## BaP$_2$ (P6/mmm, no. 191)
SevenNet-l3i5 (machine-learned potential) results
average volume per atom: 24.3 Å3/atom

## TaNbSb$_4$ (P2/m, no. 10), (1+1) SL
WC results
average volume per atom: 22.6 Å3/atom

## FeCoPt$_3$PdNi$_2$ (Pmm2, no. 25), (1+1) SL
EAM (force field) results
average volume per atom: 12.8 Å3/atom

## AlGaN$_2$ (P$\bar{6}$m2, no. 187), (1+1) SL
PET-OMat-S (machine-learned potential) results
average volume per atom: 10.7 Å3/atom

## SnCdSeS (R3m, no. 160), (1+1) SL
PBEsol results
average volume per atom: 23.1 Å3/atom

## ZrSSe (I2$_1$2$_1$2$_1$, no. 24)
PBE results
average volume per atom: 35.1 Å3/atom

## TaTiNb2C2 (P3m1), 1 + 1 superlattice
PET-OMat-S (machine-learned potential) results
average volume per atom: 13.9 Å3/atom

## trigonal lithium niobate
PBEsol results
average volume per atom: 10.5 Å3/atom
measured: volume 10.63 Å³/atom (293 K, diffraction)

## LaLuY2O6 (P3m1), 2 + 2 superlattice
MACE-MPA-0 (machine-learned potential) results
average volume per atom: 14.2 Å3/atom

## Ba$_2$ZrPbO$_6$ (P4/mmm, no. 123), (2+2) SL
PBEsol results
average volume per atom: 15.3 Å3/atom

## CdHgO$_2$ (P4/mmm, no. 123), (3+3) SL
PBEsol results
average volume per atom: 13.5 Å3/atom
measured: CdHgO2 (C2/m): volume 15.04 Å³/atom (diffraction)

## PbSnSeS (P4/mmm, no. 123)
PBEsol results
average volume per atom: 26.1 Å3/atom

## In$_3$GaTeSeS$_2$ (P3m1, no. 156), (1+1) SL
r2SCAN+D3(BJ) results
average volume per atom: 28.2 Å3/atom

## CsRbSn2Br6 (P4/mmm), 2 + 2 superlattice
PET-OMAD-S (machine-learned potential) results
average volume per atom: 38.0 Å3/atom

## Co2NiPtGe2Si2 (P4mm), 2 + 2 superlattice
PBEsol results
average volume per atom: 12.6 Å3/atom

## Fe$_2$CoPt$_3$NiRh (Pmm2, no. 25), (1+1) SL
SevenNet-0 (machine-learned potential) results
average volume per atom: 13.4 Å3/atom

## TiCoPtCu (Pmmm, no. 47)
SevenNet-l3i5 (machine-learned potential) results
average volume per atom: 13.4 Å3/atom

## HfZrS2Te2 (Pm)
PBE+D3(BJ) results
average volume per atom: 25.2 Å3/atom

## TaWMo4 (Cmmm), 1 + 1 superlattice
PBEsol results
average volume per atom: 15.8 Å3/atom

## CoNiSi$_2$Ge$_2$ (P4mm, no. 99), (1+1) SL
PET-OMat-S (machine-learned potential) results
average volume per atom: 14.1 Å3/atom

## wurtzite aluminum phosphide
PBEsol results
average volume per atom: 20.5 Å3/atom

## Zr$_2$NiPtGe$_2$ (P$\bar{4}$m2, no. 115), (2+2) SL
PET-OMat-S (machine-learned potential) results
average volume per atom: 18.5 Å3/atom

## MoWGe$_2$Si$_2$ (P4mm, no. 99), (2+2) SL
LDA results
average volume per atom: 13.9 Å3/atom

## cubic BaPbO3 (Pm-3m)
PBE results
average volume per atom: 16.5 Å3/atom
measured: BaPbO3 (C2/m): volume 15.47 Å³/atom (diffraction)

## orthorhombic calcium chloride (Pnnm, no. 58)
PBEsol results
average volume per atom: 27.3 Å3/atom
measured: volume 28.09 Å³/atom (diffraction)

## hexagonal tricobalt nitride
PBEsol results
average volume per atom: 9.2 Å3/atom

## Mo2Ni2Cu2AlIr (Pmmm), 1 + 1 superlattice
PBEsol results
average volume per atom: 12.8 Å3/atom

## TiTaRu$_2$ (P4/mmm, no. 123)
PBEsol results
average volume per atom: 14.8 Å3/atom

## TaInSe2 (P-6m2)
PBEsol results
average volume per atom: 23.0 Å3/atom

## In$_2$Al$_4$As$_4$BiP (P3m1, no. 156), (1+1) SL
GFN1-xTB (tight binding) results
average volume per atom: 24.8 Å3/atom

## Cu$_2$In$_5$Sn (P4mm, no. 99)
PBEsol results
average volume per atom: 21.2 Å3/atom

## cubic cesium cadmium chloride (Pm$\bar{3}$m, no. 221)
PET-MAD-S 1.6 (machine-learned potential) results
average volume per atom: 29.0 Å3/atom
measured: volume 28.12 Å³/atom (diffraction)